Computed values

When Y2HfZrO7 in Cm (on the lattice of Y2HfGeO7) is calculated with PW91, the mean electron effective mass is 0.51 m_e.
We ran PET-OMat-S (machine-learned potential) on RuPtCu2Al8 in C2 (remark: doubtful: it relaxed to a cell whose proportions differ from the given one's by over 8%) and found that its formation energy is -0.37 eV/atom.
We ran vdW-DF-cx on Cd2I3Cl in R-3m and found that its elastic constant C33 is 21.08 GPa, its elastic constant C44 is 5.86 GPa and its Poisson's ratio (Hill average) is 0.278.
When intermetallic Mg2PdZn in P4/mmm (+0.5% axial strain in the [001] direction) is calculated with LDA, the density of states within about 0.2 eV of the Fermi level is 0.302 states/eV per atom.
When tungsten molybdenum carbide (W5Mo2C7) in Cm (+3.6% axial strain in the [001] direction) is calculated with r2SCAN, the longest distance from C to its first shell of neighbours is 2.288 Å and the mean transverse strain is -0.722 %.
When InGaAsSb in Pmm2 is calculated with PBE, the volume is 29.8 Å³/atom.
When intermetallic Fe2Ni5 in Immm is calculated with PBE, the net magnetic moment is 1.22 μB/atom.
When L10 PdPt is calculated with PBEsol, the lattice constant a is 2.752 Å, the lattice constant c is 3.899 Å, the density is 16.96 g/cm³, the mean distance to the nearest neighbour is 2.752 Å, the shortest distance from Pt to its first shell of neighbours is 2.752 Å and the longest distance from Pt to its first shell of neighbours is 2.754 Å.
When rock-salt HfN is calculated with PBEsol, the density of states within about 0.2 eV of the Fermi level is 0.303 states/eV per atom, the mean Fermi velocity is 10.95 10⁵ m/s, the shear modulus (Hill average) is 166.2 GPa, the Young's modulus (Hill average) is 417.6 GPa, the elastic constant C11 is 638.1 GPa and the elastic constant C12 is 109.6 GPa. As measured, it has a shear modulus of 141 GPa (isotropic average), a Young's modulus of 498 GPa (rock salt, orientation average from single-crystal elastic constants), a C11 of 679 GPa (295 K, neutron scattering) and a C12 of 119 GPa (295 K, neutron scattering).
We ran PBEsol on intermetallic GaAl3 in Cmmm and found that its volume is 16.4 Å³/atom.
When Li2BiNbO6 in R3 (-1% biaxial strain in the (10-10) plane) is calculated with PBE (remark: doubtful), the hole mass (harmonic mean over directions) is 2.568 m_e.
When NiMn in Amm2 is calculated with r2SCAN+rVV10, the density of states within about 0.4 eV of the Fermi level is 0.880 states/eV per atom and the largest spin moment on one atom is 3.243 μB.
When BAl2N3 in I-4m2 is calculated with PET-MAD-S 1.6 (machine-learned potential), the lowest optical phonon at the zone centre (negative if imaginary) is 278.9 cm⁻¹.
We ran MACE-MPA-0 (machine-learned potential) on indium gallium aluminum nitride (In2GaAl3N6) in Cm and found that its shear modulus (Hill average) is 87.46 GPa, its Young's modulus (Hill average) is 222.1 GPa, its Poisson's ratio (Hill average) is 0.270, its Vickers hardness (empirical estimate) is 13.21 GPa, its longitudinal speed of sound in a polycrystal is 7.314 km/s and its transverse speed of sound in a polycrystal is 4.107 km/s.
We ran PBEsol on titanium cobalt silicide (TiCoSi) in Pnma ([100], [010] shear strain component = +1.2%) and found that its mean distance to the nearest neighbour is 2.363 Å, its shortest distance from Co to its first shell of neighbours is 2.258 Å and its longest distance from Co to its first shell of neighbours is 2.320 Å.
When cadmium mercury selenide (CdHgSe2) in P3m1 is calculated with Stillinger-Weber (force field), the shear modulus (Hill average) is 24.62 GPa, the Young's modulus (Hill average) is 63.89 GPa, the elastic constant C11 is 87.38 GPa, the elastic constant C12 is 36.98 GPa, the elastic constant C13 is 33.36 GPa and the elastic constant C33 is 91.07 GPa.